Simulation summary

## NiBr2 (space group R-3m)
HSE06 results
theoretical band gap Eg: 3.41 eV
observed: band gap 3.5 eV (single crystal, 100 K, photoconductivity)

## Mg2MnN2 (space group #12)
r2SCAN results
highest magnetic moment on any atom: 2.94 Bohr magnetons
saturation magnetic polarisation Js: 0.00 T
energy by which FM order is favored over the best competing order: -185 meV per magnetic atom

## ordered ZnSe0.5S0.5 (space group #122)
HSEsol results
V/N: 20.8 Å³ per atom

## CuMgTeSe3 (space group P21)
r2SCAN results
V/N: 22.4 Å³ per atom

## LaVO3 (space group R-3m)
PBE+U results
remark: the magnetic order is undecided
net magnetization: 0.00 μB per atom

## BaSrNbMoO6 (space group P4/nmm)
r2SCAN results
highest magnetic moment on any atom: 1.32 Bohr magnetons
saturation magnetic polarisation Js: 0.00 T
modulus of the electron spin polarization P(EF): 0.0 %
energy by which FM order is favored over the best competing order: -188.5 meV per magnetic atom

## Ba2CuReO6 (space group #160)
r2SCAN results
V/N: 13.7 Å³ per atom

## LuY2O4I (space group #36)
HSE06 results
theoretical direct band gap: 5.58 eV
crystallographic density Dx: 6.47 g cm⁻³

## FeZnGe (space group #129)
r²SCAN+rVV10 results
net magnetization: 0.78 μB per atom

## Sr3CoO4 (space group C2/c)
r²SCAN+U results
remark: the magnetic order is undecided
net magnetization: 0.38 μB per atom

## GdPt6Pb (space group #225)
r2SCAN results
formation energy from the elements: -0.53 eV atom⁻¹

## RbNaTe (space group #194)
HSE06 results
theoretical direct band gap: 2.54 eV

## Re3Se4Cl (space group P-1)
r²SCAN+rVV10 results
V/N: 22.2 Å³ per atom

## CaFeN (space group #131)
r2SCAN results
highest magnetic moment on any atom: 2.24 Bohr magnetons
saturation magnetic polarisation Js: 0.00 T
modulus of the electron spin polarization P(EF): 0.0 %
energy by which FM order is favored over the best competing order: -387 meV per magnetic atom

## Li3RhH4 (space group #63)
r2SCAN results
optical dielectric constant calculated with r2SCAN: 13.76

## RbW2I2Br5 (space group Fdd2)
r²SCAN+U results
highest magnetic moment on any atom: 1.96 Bohr magnetons
saturation magnetic polarisation Js: 0.00 T
energy by which FM order is favored over the best competing order: -52 meV per magnetic atom